{"compound": "ordered Hf0.5Ti0.5Si2", "space_group": "C2/m, No. 12", "method": "GGA-PBE", "closest atom–atom distance [Å]": 2.366}
{"compound": "As2Se3 (arsenic triselenide)", "space_group": "R-3m, No. 166", "system": "2D sheet, 1-layer slab", "method": "HSE", "ionization potential (IP) [eV]": 5.64}
{"compound": "BiLiPd2(110) surface", "space_group": "Fm-3m, No. 225", "system": "film thickness 9.1 Å", "method": "GGA-PBEsol", "average nearest-neighbor distance [Å]": 2.670, "vertical distance between the film's topmost and bottommost nuclei [Å]": 7.571, "closest atom–atom distance [Å]": 2.581}
{"compound": "zinc-blende ZnSe(110) surface", "space_group": "F-43m, No. 216", "system": "film thickness 10.1 Å", "experimental value": "electron affinity = 4.12 eV ((110) face, photoemission ionisation energy minus band gap)", "method": "HSE06@PBE", "electron affinity χ [eV]": 3.71}
{"compound": "AgPb", "space_group": "Pm-3m", "system": "(110) surface, 12.9 Å film", "method": "PET-OMat-S (machine-learned potential)", "γ_surf [J/m2]": 0.30}
{"compound": "Ti3NbO8", "space_group": "Cmmm, No. 65", "system": "neutral oxygen monovacancy (V_O) (site 2 of 3), 24 atoms/cell", "method": "GGA-PBEsol", "remark": "doubtful: the average over energy may be far from the value at the Fermi level itself, and can even change the other way", "mean density of states in a window of roughly ±0.4 eV centred on E_F [states/eV per atom]": 0.488}
{"compound": "Co2CaAs2", "space_group": "I4/mmm, No. 139", "experimental value": "ordered moment = 0.37 μB (for Co, 10 K, saturation magnetisation)", "method": "LDA", "mean density of states in a window of roughly ±0.4 eV centred on E_F [states/eV per atom]": 0.727, "spin polarisation of the electronic states near the Fermi level [%]": 3.47, "maximum atom-resolved spin moment [Bohr magnetons]": 0.563}
{"compound": "TaMoS4", "space_group": "P-6m2", "system": "neutral S-on-Mo antisite, 24-atom cell", "method": "r²SCAN", "mean density of states in a window of roughly ±0.4 eV centred on E_F [states/eV per atom]": 0.430}
{"compound": "Al3PAs2", "space_group": "Imm2, No. 44", "system": "neutral arsenic antisite on the phosphorus site (As_P), 30 atoms/cell", "method": "PBE+D3", "computed maximum bandgap in the neighbourhood of the Fermi energy [eV]": 1.599, "computed energy gap between occupied and unoccupied states [eV]": 1.599}
{"compound": "hexagonal lanthanum chloride", "experimental value": "formation enthalpy = -1104 kJ/mol", "method": "GGA-PBEsol", "ΔE_f [eV per atom]": -2.51}
{"compound": "MnSe (manganese selenide)", "system": "thin (001)-oriented layer, with a thickness of about 10 Å", "method": "LDA", "cell parameter a [Å]": 3.609, "average nearest-neighbor distance [Å]": 2.482, "thickness d from the bottommost to the topmost atom [Å]": 7.908}
{"compound": "Pb3GeTeSe3", "space_group": "Cm", "method": "PBEsol0", "computed energy band gap [eV]": 1.36}
{"compound": "AlIn2As2Sb(100) surface", "space_group": "Imm2, No. 44", "system": "film thickness 6.5 Å", "method": "SCAN", "electron affinity χ [eV]": 4.58}
{"compound": "SbBr3 (antimony tribromide)", "space_group": "C2/m, No. 12", "experimental value": "SbBr3 (P212121): volume = 34.39 Å³/atom (diffraction)", "method": "PET-MAD-S 1.6+D3(BJ) (machine-learned potential)", "volume per atom [Å³ per atom]": 33.4}
{"compound": "GaZnMn6N2", "space_group": "Fm-3m, No. 225", "method": "GGA-PBE", "magnetization M [μB/atom]": 0.72}
{"compound": "HfTi2CN2(110) surface", "space_group": "I4/mmm, No. 139", "system": "film thickness 8.8 Å", "method": "PW91", "remark": "doubtful: it includes the strain energy of another functional's geometry", "γ_surf [J/m2]": 1.15}